Calculated properties

Within DFT-r2SCAN, TaMn2B4 [Immm] is found to have a volume per atom of 8.8 Å^3/atom. Within DFT-r2SCAN, Nd3Co13B2 [P6/mmm] is found to have a volume per atom of 13.3 Å^3/atom. In the lab, it shows a volume of 13.35 Å³/atom (diffraction). NaCaBO₃ [Pc] was studied in DFT-r2SCAN, where its volume per atom equals 11.9 Å^3/atom. Sc₂Mg₃ [I4/mmm] was studied in r2SCAN+rVV10, where its volume per atom equals 23.0 Å^3/atom. Within r2SCANh, Ruddlesden–Popper Ba₃Sn₂O₇ is found to have a volume per atom of 15.3 Å^3/atom. LiCaPd [Pnma] was studied in DFT-r2SCAN, where its volume per atom equals 20.9 Å^3/atom. Sc₃VO [P4/mmm] was studied in DFT-r2SCAN, where its volume per atom equals 17.6 Å^3/atom. Within DFT-r2SCAN, SrCdGa₄O₈ [Imm2] is found to have a volume per atom of 13.2 Å^3/atom. Within DFT-HSE06, Sr₃MoN₄ [Pbca] is found to have a volume per atom of 18.4 Å^3/atom. Measurements on Sr3MoN4 (Pbca) find a volume of 18.28 Å³/atom (diffraction). Cd₂TeSe [R3m] was studied in DFT-r2SCAN, where its volume per atom equals 32.0 Å^3/atom. Within DFT-r2SCAN, Y₃Ge₃Si₂ [P6̄2m] is found to have a volume per atom of 20.9 Å^3/atom. LiHf₃Si₃ [C2/m] was studied in DFT-r2SCAN, where its volume per atom equals 16.3 Å^3/atom. ScInS3 [Cmc21] was studied in HSEsol, where its volume per atom equals 23.3 Å^3/atom. Tl2CdGeTe4 [I-42m] was studied in r2SCAN+rVV10, where its volume per atom equals 31.6 Å^3/atom. Measurements on it find a volume of 31.08 Å³/atom (175 K, diffraction). allochalcoselite (PbCu₆O₂(SeO₃)₂Cl₅) was studied in r2SCAN+U, where its volume per atom equals 17.5 Å^3/atom. In experiments on PbCu6O2(SeO3)2Cl5 (C2/m), the volume is 17.23 Å³/atom (diffraction). Within DFT-HSE06, Mo₂O₃ [R3̄c] is found to have a volume per atom of 10.7 Å^3/atom. Within DFT-r2SCAN, Ba₃Ag₄Au₄ [Immm] is found to have a volume per atom of 27.0 Å^3/atom. GaAlSe₃ [Cc] was studied in DFT-r2SCAN, where its volume per atom equals 25.2 Å^3/atom. Ca₃Ni₄Si₄ [Immm] was studied in DFT-r2SCAN, where its volume per atom equals 17.1 Å^3/atom. Within DFT-r2SCAN, ScZnAl [Immm] is found to have a volume per atom of 17.7 Å^3/atom. BaMoTeO₅F₂ [P2₁/c] was studied in DFT-r2SCAN, where its volume per atom equals 15.3 Å^3/atom. In the lab, it shows a volume of 15.20 Å³/atom (293 K, diffraction). Within DFT-r2SCAN, NaScSi₂O₆ pyroxene is found to have a volume per atom of 11.4 Å^3/atom. Experimentally, NaScSi2O6 (C2/c) has a volume of 11.38 Å³/atom (diffraction). Within DFT-r2SCAN, K₂ZnGeTe₄ [I4̄2m] is found to have a volume per atom of 32.5 Å^3/atom. Within DFT-r2SCAN, BaSrZnWO₆ [F4̄3m] is found to have a volume per atom of 13.0 Å^3/atom. Nb₃Mo [Fm3̄m] was studied in DFT-r2SCAN, where its volume per atom equals 17.3 Å^3/atom. B2 LaCd was studied in DFT-r2SCAN, where its volume per atom equals 30.4 Å^3/atom. In the lab, it shows a volume of 29.66 Å³/atom (diffraction). Sr₄GaSi₃ [Pmm2] was studied in DFT-r2SCAN, where its volume per atom equals 28.6 Å^3/atom. Within DFT-r2SCAN, CoPdAs₄ [P2/m] is found to have a volume per atom of 17.1 Å^3/atom. Ti₂SnO₆ [P4₂/mnm] was studied in r2SCAN+rVV10, where its volume per atom equals 10.9 Å^3/atom. Within DFT-r2SCAN, V₃S₄ [C2/m] is found to have a volume per atom of 16.6 Å^3/atom. Measurements on V3S4 (C2/m) find a volume of 15.62 Å³/atom (diffraction). Within DFT (LDA), Sc₄In₃Al [P4/mmm] is found to have a volume per atom of 20.1 Å^3/atom. Within DFT-r2SCAN, Ca₃ZnO₄ [R3̄c] is found to have a volume per atom of 13.2 Å^3/atom.